TiTa2O7 (C2/m): theory against experiment

Highest zone-center phonon (calculated without LO-TO splitting). Calculations give 1053 cm⁻¹ with r2SCAN+U. Measurements give 1019 cm⁻¹ (monoclinic 3x3 shear ReO3 structure, powder, 300 K, Raman scattering).